Within DFT (LDA), CuPt-ordered Ga0.5Al0.5As (uniaxial strain ∥ [0001]: +1.5%) is found to have a lowest Γ-point phonon frequency excluding acoustic modes (imaginary reported as negative) of 66.50 cm-1.
LiCrGeO4 (#62) was studied in PBE+U, where its largest atomic spin magnetic moment equals 2.950 Bohr magnetons.
Within DFT-r2SCAN, Ge2TiZrO6 (#123) is found to have a calculated lowest direct bandgap of 1.919 eV.
CuPt-ordered InAs0.5Sb0.5 was studied in WC (remark: without LO-TO splitting), where its maximum zone-center phonon frequency (no LO-TO splitting) equals 210 cm-1.
Within DFT-PBE, wurtzite GaAs (P63mc) is found to have an incompressibility of 61 GPa. In experiments on GaAs (zincblende, F-43m), the bulk modulus is 75.4 GPa.
Within DFT (LDA), Sn4Ge7Si (#156) (-1.6% biaxial strain parallel to (0001)) (remark: doubtful) is found to have a strain energy of 6.015 meV per atom.
Within SevenNet-0+D3(BJ) (machine-learned potential), Cd2MnZnTe4 (#8) (uniaxial strain ∥ [100]: +2%) is found to have an atomic volume of 31.9 Å³ per atom.
Within PBE+D3(BJ), VSe2 (P-3m1) (remark: doubtful) is found to have a magnetic moment of 0.11 μB/atom.
Within DFT-PBEsol, Sr2BiTaO6 (#25) (remark: doubtful) is found to have a hole conductivity effective mass (directional harmonic mean) of 1.153 mₑ.
HfPtPd2Ge2 (#10) (applied [100]–[010] shear of +1.2%) was studied in rev-vdW-DF2, where its electronic DOS in a window of about ±0.4 eV centered on the Fermi energy equals 0.558 states/eV per atom.
Within DFT-PBEsol, LaLuO3 (R-3c) (at 8 GPa) is found to have an electron effective mass of 0.68 mₑ.
Within MS2, TiCo4Al8 (I4/mmm) is found to have a calculated band gap of 0.00 eV.
HfTiS4 (P21/m) was studied in DFT-PBEsol, where its a equals 6.764 Å, its unit cell dimension b equals 3.643 Å, its cell parameter along the c axis equals 9.159 Å, its calculated density equals 5.407 g/cm^3, its average nearest-neighbor distance ⟨dNN⟩ equals 2.466 Å and its β angle of the conventional unit cell equals 105.2 °.
ScGeGaTe4 (F222) (on the lattice of ScGeSbTe4) was studied in DFT-PBEsol, where its average nearest-neighbor distance ⟨dNN⟩ equals 2.887 Å and its average distance from the Ga site to its 6 nearest neighbors equals 2.973 Å.
La2LuScO6 (Pm) was studied in DFT-r2SCAN (remark: doubtful: it includes the strain energy of another functional's geometry), where its enthalpy of formation equals -3.70 eV per atom.
InBP2 (#187) (constrained to the GaBP2 lattice) was studied in rev-vdW-DF2, where its electronic DOS in a window of about ±0.2 eV centered on the Fermi energy equals 0.098 states/eV per atom.
In5AlP6 (#6) was studied in WC (remark: doubtful: it includes the strain energy of another functional's geometry), where its enthalpy of formation equals -0.27 eV per atom.
Within DFT-r2SCAN, B4PN3 (#215) is found to have an enthalpy of formation of -0.63 eV per atom.
An isolated sheet of ordered Hf0.6Zr0.4S2 (ε = +1.5% along the shortest lattice translation, zero transverse strain) was studied in PET-OMat-S (machine-learned potential), where its strain energy equals 1.987 meV per atom and its uniaxial stress (tension positive) equals 1.069 N/m.
Within CHGNet 0.3.0 (machine-learned potential), antiperovskite Sc3InB (#221) (at 3 gigapascals) is found to have an atomic volume of 19.5 Å³ per atom. When Sc3InB (Pm-3m) at ambient pressure is measured, the volume is 18.96 Å³/atom (diffraction).
HfWO4 (#7) (uniaxial strain ∥ [001]: +2%) was studied in DFT-PBE, where its electronic DOS in a window of about ±0.4 eV centered on the Fermi energy equals 0.363 states/eV per atom, its strain energy equals 3.264 meV per atom and its longitudinal stress in uniaxial tension (+) or compression (−) equals 4.739 GPa.
An isolated sheet of AlCl3 (biaxial strain ε∥ = +2%) was studied in PET-OMat-S (machine-learned potential), where its lowest Γ-point phonon frequency excluding acoustic modes (imaginary reported as negative) equals 100.5 cm-1.
An isolated sheet of NbSe2 was studied in DFT-PBEsol (remark: without LO-TO splitting), where its maximum zone-center phonon frequency (no LO-TO splitting) equals 295 cm-1.
Within DFT-PBEsol, Cd3AsSb (#221) is found to have an enthalpy of formation of 0.40 eV per atom.